First-principles data

HSEsol run on Al6GaAs7 (I-4m2, No. 119) finished: theoretical electronic band gap = 2.0 eV
DFT (r2SCAN) run on In3N2P (P31m) finished: theoretical electronic band gap = 0.0 eV
DD-r2SCANH run on WCaBa2O6 (C2/m, No. 12), -1% [001] uniaxial strain finished: theoretical electronic band gap = 5.3 eV [observed: unstrained WCaBa2O6 (I4/m): optical gap = 3.6 eV (at room temperature, from the onset of optical absorption)]
hybrid DFT (HSE06) run on Cu2LaMg (P63/mmc, No. 194) finished: theoretical electronic band gap = 0.0 eV
DFT (LDA) run on AgRhS2 (P-3m1) finished: theoretical electronic band gap = 0.0 eV
ωB97X run on Rb2MgI4 (I4/mmm), on the lattice of Cs2MgI4 finished: theoretical electronic band gap = 7.9 eV
DFT (r2SCAN) run on pseudowollastonite-type SrSiO3, (001) in-plane biaxial strain of +2.4% finished: theoretical electronic band gap = 5.2 eV
DSH run on PbSrO3 (C2/m, No. 12) finished: theoretical electronic band gap = 3.1 eV [observed: PbSrO3 (Pnma): band gap = 1.76 eV (optical)]
hybrid DFT (HSE06) run on Ga2InP3 (I-4m2, No. 119), (001) in-plane biaxial strain of +3% finished: theoretical electronic band gap = 1.7 eV
r2SCAN+rVV10 run on Ra2YMoO6 (Fm-3m), -1.5% biaxial strain in the (001) plane finished: theoretical electronic band gap = 0.0 eV
B1WC run on In4AlAs4Sb (R3m) finished: theoretical electronic band gap = 0.4 eV
hybrid DFT (HSE06) run on Ga3In2P3Te3 (Pmm2, No. 25) (remark: doubtful) finished: theoretical electronic band gap = 0.2 eV